When palmierite-type Ba₃Nb₂O₈ is calculated with DFT-LDA, the cell volume per atom is 16 Å³/atom. Experiment gives it a volume of 17.29 Å³/atom (diffraction).